Simulation summary

[PBE+U] silver chromium disulfide (space group R3m), +2% uniaxial strain along [0001]: maximum spin magnetic moment on a single atom = 3.125 μ_B [experiment: unstrained AgCrS2 (R3m): ordered moment = 2.66 μB (for Cr, 1.5 K, neutron powder diffraction)]